According to r2SCAN-L, cubic Zr$_3$Sn in Pm$\bar{3}$m, no. 221 has a volume of 22.3 Å³ per atom. Experimentally, Zr3Sn (Pm-3n) has a volume of 22.31 Å³/atom (diffraction).

According to HSE06, tetragonal Mn$_2$CoGa in P4mm, no. 99 (using the Mn$_2$CoAl cell parameters) (remark: doubtful: it relaxed to a cell whose proportions differ from the given one's by over 8%) has a calculated band gap of 0.00 eV. Experiment gives unstrained Mn2CoGa (F-43m) a band gap of 0 eV (metallic, no gap).

According to r2SCAN+D3(BJ), monoclinic HfTeSe in C2/m, no. 12 has a volume of 28.3 Å³ per atom.

At the r2SCAN level, trigonal Pd$_2$Ga$_3$ in P$\bar{3}$m1, no. 164 shows a lowest optical phonon at the zone centre (negative if imaginary) of 97.34 cm⁻¹.

At the r2SCAN+D3(BJ) level, monoclinic BaSr$_3$Mg$_2$P$_4$ in Cm, no. 8 shows a mean electron mass of 0.44 electron masses.

At the PET-OMat-S (machine-learned potential) level, trigonal Ag$_3$Ga$_2$ in P$\bar{3}$m1, no. 164 shows a volume of 19.0 Å³ per atom.

According to PET-MAD-S 1.6 (machine-learned potential), triclinic SrHfSe$_3$ (strontium hafnium selenide) in P$\bar{1}$, no. 2 has an energy of formation of -1.80 eV per atom.

According to HSE06, LaIrIn3 in I4mm has an elastic constant C33 of 109.0 GPa, an elastic constant C44 of 27.09 GPa, a Poisson's ratio (Hill average) of 0.349, a longitudinal speed of sound in a polycrystal of 3.513 km/s, a transverse speed of sound in a polycrystal of 1.692 km/s and an elastic Debye temperature of 195.1 K.

At the HSE06 level, W3Rh in Fm-3m shows a density of states within about 0.2 eV of the Fermi level of 1.117 states/eV per atom and a mean Fermi velocity of 3.279 10⁵ m/s.

At the HSE06 level, orthorhombic SiGe$_7$ in Pmm2, no. 25 shows an energy of formation of 0.01 eV per atom.

At the HSE06 level, Mg5S2Te3 in I-4m2 (+3.6% shear strain between [110] and [001]) shows a calculated smallest direct gap of 3.080 eV.

According to PET-OMat-S (machine-learned potential), orthorhombic InAl$_2$PAs$_2$ in Immm, no. 71 has a bulk modulus of 75 GPa.

At the MACE-MPA-0 (machine-learned potential) level, monoclinic MgCuInTe$_2$S in Cm, no. 8 shows an energy of formation of -0.56 eV per atom.

According to LDA, TaMo7 in Cmmm has a density of states within about 0.2 eV of the Fermi level of 0.584 states/eV per atom.

According to HSE06, tetragonal CaY$_2$SnN in P4/mmm, no. 123 has a density of states within about 0.2 eV of the Fermi level of 0.342 states/eV per atom.

At the r2SCAN level, SrGeBr in R-3m shows a calculated band gap of 0.00 eV.

According to PET-OMat-S (machine-learned potential), rhombohedral LaNiCu$_2$ in R3m, no. 160 has a bulk modulus of 79 GPa.

At the r2SCAN level, MoCu3 in Pm-3m (remark: not the ground state) shows a density of 9.139 g/cm³, a mean distance to the nearest neighbour of 2.640 Å, a lattice constant a of 3.734 Å and a mean distance from the Cu site to its 12 nearest neighbours of 2.640 Å.

According to r2SCAN, Sn3As2S6 in P-3 has a calculated band gap of 0.59 eV.

According to HSE06, tetragonal CoPd$_3$ in I4/mmm, no. 139 has a net moment of 0.78 μB per atom. Experimentally, CoPd3 (alloy, Fm-3m) has a saturation moment per atom of 0.85 μB (magnetic induction).

At the HSE06 level, tetragonal AgMn$_2$InTe$_4$ in I$\bar{4}$2m, no. 121 shows a volume of 33.3 Å³ per atom.

According to PBEsol, tetragonal LaTi$_2$Ga$_2$ in I4/mmm, no. 139 (using the LaSc$_2$Ga$_2$ cell parameters) has a resistivity times mean free path, ρλ (mean over directions) of 17.11 10⁻¹⁶ Ω m², a resistivity times mean free path, ρλ (in the basal plane) of 19.19 10⁻¹⁶ Ω m² and a resistivity times mean free path, ρλ (along c) of 14.06 10⁻¹⁶ Ω m².

At the HSE06 level, orthorhombic Ba$_3$Mn$_2$O$_5$ in Immm, no. 71 (remark: not the ground state) shows a volume of 16.4 Å³ per atom.

At the BEEF-vdW level, hexagonal SnFe$_3$Ge$_2$ in P6/mmm, no. 191 ([11$\bar{2}$0] axis strained uniaxially by -0.5%) shows a density of states within about 0.2 eV of the Fermi level of 0.882 states/eV per atom, a spin polarisation near the Fermi level of -20.08 %, a largest spin moment on one atom of 1.790 μB, an energy relative to the unstrained cell of 0.240 meV/atom and a uniaxial stress, positive in tension of -0.863 GPa.

At the r2SCAN+D3(BJ) level, rhombohedral YOBr (yttrium oxide bromide) in R$\bar{3}$m, no. 166 shows a calculated band gap of 4.10 eV.

According to r2SCAN+rVV10, orthorhombic Ru$_3$PtAl$_4$ in Pmmm, no. 47 (using the Ru$_3$NiAl$_4$ cell parameters) has a density of states within about 0.2 eV of the Fermi level of 0.476 states/eV per atom.

According to r2SCANh, tetragonal CsRb$_2$TaSe$_4$ in I$\bar{4}$2m, no. 121 (using the CsRb$_2$TaPo$_4$ cell parameters) has a calculated smallest direct gap of 3.050 eV.

According to MACE-MPA-0 (machine-learned potential), Be2Cd3STe4 in Imm2 has an energy of formation of -0.45 eV per atom.

At the PET-MAD-S 1.6 (machine-learned potential) level, tetragonal RbNaS in P4/nmm, no. 129 ([001] axis strained uniaxially by +0.5%) shows an energy relative to the unstrained cell of 0.051 meV/atom and a uniaxial stress, positive in tension of 0.117 GPa.

According to PBEsol, tetragonal Ga$_2$SiSe in I$\bar{4}$2d, no. 122 (biaxial ε$_∥$ = -1%, (100) plane) has an energy relative to the unstrained cell of 1.348 meV/atom and a mean in-plane stress, positive in tension of -0.952 GPa.

At the optPBE-vdW level, rhombohedral ZnSiS$_3$ in R$\bar{3}$, no. 148 shows a volume of 19.0 Å³ per atom.

At the SCAN level, LaRhSi in P4/nmm shows a calculated band gap of 0.00 eV. As measured, LaRhSi (cubic, P213) has a band gap of 0 eV (a metal, no gap).